DFT results

## CeAg3Sb2 (space group P-3m1)
DFT (LDA) results
maximum local spin moment: 0.816 μB

## barium scandium rhodium oxide BaScRhO6 (space group P-31c), -2% equibiaxial strain in (0001)
DFT-HSE06 results
maximum local spin moment: 1.176 μB

## potassium hexafluororuthenate(V) (space group R-3)
DD-r2SCANH results
maximum local spin moment: 2.432 μB
median optical transition energy E_med: 14.19 eV

## intermetallic GdAu2Li (space group Fm-3m)
DFT-PBEsol results
maximum local spin moment: 7.040 μB

## PbFe4As10O22 (space group P-1), under biaxial strain of +1% in the (001) plane, other dimensions fixed
DFT-r2SCAN results
remark: not the ground state
maximum local spin moment: 4.087 μB

## molysite (ferric chloride) (space group R-3)
HSEsol results
remark: not the ground state
maximum local spin moment: 4.081 μB
lab value: ordered moment = 4.3 μB (for Fe, 4.2 K, neutron diffraction)

## barium vanadium sulfide (space group Pm-3m), under 2 GPa
DFT (LDA) results
remark: doubtful
maximum local spin moment: 0.292 μB

## ErSeI (space group Pmmn), +1% biaxial strain in the (001) plane
HSE06+D3(BJ) results
remark: not the ground state
maximum local spin moment: 2.999 μB

## PdF2-type nickel fluoride
DFT-r2SCAN results
maximum local spin moment: 1.777 μB
lab value: NiF2 (rutile, P42/mnm): ordered moment = 1.99 μB (powder, for Ni, neutron diffraction)

## MgVO3 (space group Cmcm), +2.4% biaxial strain in the (100) plane, other dimensions held
DFT (LDA) results
maximum local spin moment: 0.980 μB

## layered perovskite potassium tetrafluoromanganate(II)
LDA+U results
maximum local spin moment: 4.663 μB
lab value: ordered moment = 4.54 μB (K2NiF4 type, single crystal, for Mn, 4.2 K, neutron scattering)

## magnesium vanadium zirconium oxide MgV2ZrO6 (space group R3), magnetic ordering: ferromagnetic
DFT-PBEsol results
maximum local spin moment: 1.799 μB